Computed values

Calculations on the cesium chloride Cs2Cl (P-3m1) with vdW-DF3-opt2 yield a crystallographic density D_x of 2.74 g cm⁻³, an energy relative to competing phases of 69 meV atom⁻¹ and a DOS at E_F of 0.43 per eV per atom.
In experiments on GaSb (F-43m), the band gap is 0.73 eV (zincblende, 300 K) and the density is 5.62 g/cm³ (zincblende). Calculations on zinc-blende gallium antimonide (F-43m) with HSEsol yield a calculated smallest direct gap of 0.89 eV, a crystallographic density D_x of 5.67 g cm⁻³ and an energy relative to competing phases of -228 meV atom⁻¹.
With r²SCAN, we obtain for Ti4Ta5O (Immm) (remark: the magnetic order is undecided) a total magnetic moment per atom of 0.00 Bohr magnetons per atom.
With Boltzmann equation in r²SCAN, with Be's mass set to 24.3, we obtain for the zinc beryllium oxide Zn2BeO3 (Cmc21) (temperature: 300, mass of: Be, mass: 24.3) a directionally averaged κ_L at 300 K from the r2SCAN phonon BTE with one element's mass altered of 20.08 W/(m·K), a largest principal value of the r2SCAN BTE lattice thermal conductivity tensor at 300 K with the mass of one element artificially altered of 20.88 W/(m·K), a lowest directional κ_L at 300 K (r2SCAN, phonon BTE, mass of one element altered) of 18.57 W/(m·K), a lattice thermal conductivity anisotropy κ_max/κ_min at 300 K with one element's mass changed (BTE, r2SCAN) of 1.12, an isotopically pure average lattice thermal conductivity at 300 K (r2SCAN, BTE, one element's mass changed) of 21.07 W/(m·K) and a mean phonon Γ/ω at 300 K (r2SCAN BTE, atomic mass of one species altered) of 1.06 %.
With r²SCAN, we obtain for the (100) surface of CaPdSi3 (I4mm) a surface energy per unit area of 0.88 J/m^2.
Calculations on the thallium tin telluride Tl2SnTe5 (I4/mcm) with r²SCAN+rVV10 yield a G-modulus of 14 GPa and a tensile modulus of 35 GPa.
Experimentally, LuVO4 (I41/amd) has an optical gap of 3.76 eV (at an unstated temperature, by optical absorption, on a single crystal). Calculations on scheelite-type lutetium orthovanadate with HSE06 yield a calculated band gap of 4.33 eV.
With r²SCAN, we obtain for the lithium platinum germanide Li2PtGe2 (R-3m) a crystallographic density D_x of 8.23 g cm⁻³, an energy relative to competing phases of 49 meV atom⁻¹, an E_coh of 3.80 eV per atom and a DOS at E_F of 0.24 per eV per atom.